Simulation summary

DFT-LDA run on ordered Ga0.375Al0.625As (P3m1) finished: calculated widest band gap in the vicinity of the Fermi level = 0.682 eV, calculated E_gap (HOMO-LUMO) = 0.682 eV
SCAN run on Ga5AlN5P (R3), P_N^{0} center (site 3 of 3), supercell size: 24 atoms finished: calculated widest band gap in the vicinity of the Fermi level = 1.202 eV, calculated E_gap (HOMO-LUMO) = 1.202 eV
HSE run on Al5GaN6 (P31m), Zn_Al center (site 2 of 2), x_Zn = 20% finished: calculated widest band gap in the vicinity of the Fermi level = 4.453 eV, calculated E_gap (HOMO-LUMO) = 0.000 eV
r²SCAN run on LaNbO4 (I41/a), neutral Nb interstitial, 24-atom cell finished: calculated widest band gap in the vicinity of the Fermi level = 2.615 eV, calculated E_gap (HOMO-LUMO) = 0.571 eV [lab value: undoped LaNbO4 (monoclinic fergusonite, C2/c): band gap 4.35 eV (powder, UV-vis diffuse reflectance)]